Computed values

crystal & symmetry & method & remark & result & expt. \\
\hline
orthorhombic Sr2Si & Pnma & G0W0 with the Wannier-Mott model (from r2SCAN) & with the binding by the Wannier-Mott model & calculated optical gap by G0W0 and the Bethe-Salpeter equation 0.92 eV; energy of the lowest direct exciton by G0W0 and the Bethe-Salpeter equation 0.92 eV & - \\
ZnCN$_2$ (zinc carbodiimide) & I-42d, tetragonal & G0W0 with the Bethe-Salpeter equation (from r2SCAN) & estimated for the indirect exciton, with the direct one at 5.33 eV & calculated optical gap by G0W0 and the Bethe-Salpeter equation 4.89 eV & band gap = 4.32 eV (indirect gap) \\
YSc$_3$O$_6$ & P2$_1$/m, monoclinic & G0W0 with the Bethe-Salpeter equation (from r2SCAN) & - & calculated optical gap by G0W0 and the Bethe-Salpeter equation 4.51 eV; energy of the lowest direct exciton by G0W0 and the Bethe-Salpeter equation 4.51 eV; calculated binding energy of the exciton that the optical gap counts 0.40 eV & - \\
RbNdS2 & R-3m & G0W0 with the Bethe-Salpeter equation (from r2SCAN) & estimated for the indirect exciton, with the direct one at 4.08 eV; 4f levels left out & calculated optical gap by G0W0 and the Bethe-Salpeter equation 3.57 eV & - \\
ZrGe$_2$O$_6$ & P-31m, trigonal & G0W0 with the Bethe-Salpeter equation (from r2SCAN) & estimated for the indirect exciton, with the direct one at 5.38 eV & calculated optical gap by G0W0 and the Bethe-Salpeter equation 5.16 eV & - \\
ThTa$_2$O$_7$ & Imma, orthorhombic & G0W0 with the Bethe-Salpeter equation (from r2SCAN) & estimated for the indirect exciton, with the direct one at 4.78 eV & calculated optical gap by G0W0 and the Bethe-Salpeter equation 4.41 eV & - \\
ZnTe (zinc telluride) & - & G0W0 with the Wannier-Mott model (from r2SCAN) & with the binding by the Wannier-Mott model & calculated optical gap by G0W0 and the Bethe-Salpeter equation 2.63 eV; energy of the lowest direct exciton by G0W0 and the Bethe-Salpeter equation 2.63 eV & band gap = 2.25 eV (zinc blende) \\
GaOF & P41212 & G0W0 with the Bethe-Salpeter equation (from r2SCAN) & - & calculated optical gap by G0W0 and the Bethe-Salpeter equation 5.83 eV; energy of the lowest direct exciton by G0W0 and the Bethe-Salpeter equation 5.83 eV; calculated binding energy of the exciton that the optical gap counts 0.55 eV & - \\